Within Boltzmann equation in the hybrid HSE06, CoSb2-type IrN2 is found to have a share of the lattice thermal conductivity that is tunnelling between modes in HSE06 at 300 K of 0.00 %, a ratio of the best direction's lattice thermal conductivity to the worst's at 300 K by the Boltzmann equation in HSE06 of 1.22, a lattice thermal conductivity in its worst direction at 300 K by the Boltzmann equation in HSE06 of 163.54 W/(m K), a mean width of the phonons, as a share of their frequency, in HSE06 at 300 K of 0.2 % and a mean lattice thermal conductivity at 300 K by the Boltzmann equation in HSE06 of 180.65 W/(m K).

ordered MgTe0.5Se0.5 (P3m1) was studied in an independent-particle absorption spectrum (r²SCAN+rVV10, shifted to HSE06's gap), where its theoretical height of the onset of absorption above the band gap equals 0.49 eV, its birefringence at 589 nm equals 0.039 and its refractive index at 589 nm equals 2.31.

CaZr2Ge2B2O12 (R-3) (temperature: 300) was studied in Boltzmann equation in PET-MAD, on a structure that the potential relaxed and DFT didn't, where its share of the lattice thermal conductivity that is tunnelling between modes at 300 K by the Boltzmann equation in a learned potential equals 5.72 %, its share of the heat-carrying phonons' scattering that is by four-phonon collisions at 300 K by the Boltzmann equation in a learned potential equals 3.6 %, its free path beyond which half of the heat is carried at 300 K by the Boltzmann equation in a learned potential equals 34.1 nm, its lattice thermal conductivity along a at 300 K by the Boltzmann equation in a learned potential equals 9.62 W/(m K), its lattice thermal conductivity along b at 300 K by the Boltzmann equation in a learned potential equals 9.62 W/(m K) and its lattice thermal conductivity along c at 300 K by the Boltzmann equation in a learned potential equals 4.44 W/(m K).

HgF2 (Fm-3m) was studied in DFT-r2SCAN, where its volume equals 14.2 Å³/atom. When it is measured, the volume is 14.17 Å³/atom (diffraction).